Simulation summary

At the DFT-LDA level, LiNbO3-type magnesium metatitanate (R3c) shows a cell volume per atom of 9.9 Å3/atom. As measured, MgTiO3 (R-3) has a volume of 10.25 Å³/atom (diffraction).
According to r2SCAN+D3(BJ), silicon diselenide (P-3m1) has a calculated band gap of 0.73 eV. Measurements on SiSe2 (phase not stated) find a band gap of 2.4 eV.
According to HSEsol, MgAl (Pm-3m) (remark: without LO-TO splitting) has a highest phonon wavenumber at q = 0 (without LO–TO splitting) of 271 cm^-1.
At the DFT (PBEsol) level, Nb$_2$W (I4/mmm) shows a cell volume per atom of 16.8 Å3/atom.
At the PET-OMAD-S (machine-learned potential) level, sellaite (magnesium fluoride) (remark: without LO-TO splitting) shows a highest phonon wavenumber at q = 0 (without LO–TO splitting) of 500 cm^-1. Measurements on it find a highest zone-centre phonon of 511.2 cm⁻¹ (rutile, single crystal, 300 K, Raman spectroscopy).
At the DFT (PBEsol) level, Sr2Bi2O7 (Imma) (+0.5% biaxial strain in the (010) plane) shows a lowest zone-center optical phonon frequency (negative if imaginary) of 43.72 cm^-1.
According to r2SCAN meta-GGA, rubidium hydride (P6$_3$/mmc) has a cell volume per atom of 26.6 Å3/atom. Measurements on RbH (Fm-3m) find a volume of 27.35 Å³/atom (298 K, diffraction).
At the r2SCAN meta-GGA level, MgLa$_2$SiO$_6$ (C2/m) shows an average nearest-neighbor distance at the 6-coordinate Si site of 1.795 Å.